DFT results

Pt2Cu4Al9 [P-3m1]
functional: SevenNet-0 (machine-learned potential)
remark: without LO-TO splitting
highest zone-center phonon: 321 cm⁻¹

La3RhSe2 [I4/mmm]
functional: PBEsol
remark: without LO-TO splitting
highest zone-center phonon: 175 cm⁻¹

hexagonal ZnWN$_2$ [P6$_3$/mmc]
functional: MACE-MPA-0 (machine-learned potential)
remark: doubtful: it relaxed to a cell whose proportions differ from the given one's by over 8%; without LO-TO splitting
highest zone-center phonon: 566 cm⁻¹

hexagonal PdCoNi$_2$Ge$_2$ [P$\bar{6}$m2]
functional: PET-OMat-S (machine-learned potential)
remark: without LO-TO splitting
highest zone-center phonon: 278 cm⁻¹

tetragonal Sc$_2$FeAl$_4$Sn$_2$ [I4/mmm]
functional: SevenNet-l3i5 (machine-learned potential)
remark: without LO-TO splitting
highest zone-center phonon: 382 cm⁻¹

Mg3CdZnSeTe4 [Cm]
functional: r2SCAN
remark: without LO-TO splitting
highest zone-center phonon: 279 cm⁻¹

tetragonal CsO2 [I4/mmm], +2.4% biaxial strain in the (001) plane
functional: r2SCAN
remark: without LO-TO splitting
highest zone-center phonon: 1194 cm⁻¹
experimental value: unstrained CsO2 (I4/mmm): highest zone-centre phonon 1137 cm⁻¹ (300 K, Raman)

cubic SrHfSn$_2$O$_6$ [F$\bar{4}$3m]
functional: PBEsol
remark: without LO-TO splitting
highest zone-center phonon: 836 cm⁻¹

Zr2FeIr [P4/mmm]
functional: MACE-MPA-0 (machine-learned potential)
remark: without LO-TO splitting
highest zone-center phonon: 190 cm⁻¹

hexagonal FeCd$_2$Al$_3$Ga$_3$ [P$\bar{6}$2m]
functional: MACE-MPA-0 (machine-learned potential)
remark: without LO-TO splitting
highest zone-center phonon: 254 cm⁻¹

triclinic C$_4$H$_6$Cl$_{10}$Si$_4$ [P$\bar{1}$], P = 2 GPa
functional: PET-OMAD-S+D3(BJ) (machine-learned potential)
remark: without LO-TO splitting
highest zone-center phonon: 3004 cm⁻¹

tetragonal Ga$_3$NBi$_2$ [P4/mmm]
functional: PBEsol
remark: without LO-TO splitting
highest zone-center phonon: 241 cm⁻¹